{"compound": "NbW3", "space_group": "Fm-3m", "method": "PET-OMAD-S (machine-learned potential)", "bulk modulus [GPa]": 258}
{"compound": "TiAlN2", "space_group": "P4/mmm", "method": "PBEsol", "bulk modulus [GPa]": 274}
{"compound": "Al6WNb", "space_group": "No. 65", "method": "PET-OMat-S (machine-learned potential)", "bulk modulus [GPa]": 132}
{"compound": "HgCu2Ni", "space_group": "No. 123", "method": "PET-OMAD-S (machine-learned potential)", "bulk modulus [GPa]": 149}
{"compound": "TiS", "space_group": "No. 129", "system": "lattice parameters set to ZrS values", "method": "GFN1-xTB (tight binding)", "remark": "doubtful", "bulk modulus [GPa]": 44}
{"compound": "GaAl3Au2", "space_group": "No. 224", "method": "PET-OMAD-S (machine-learned potential)", "bulk modulus [GPa]": 97}
{"compound": "rock-salt MgS", "space_group": "No. 225", "method": "PBEsol", "bulk modulus [GPa]": 79, "measured": "bulk modulus 78.9 GPa"}
{"compound": "RuAl", "space_group": "P63/mmc", "method": "PET-OMAD-S (machine-learned potential)", "bulk modulus [GPa]": 177, "measured": "RuAl (Pm-3m): bulk modulus 208 GPa (polycrystal, experimental column of Table 8)"}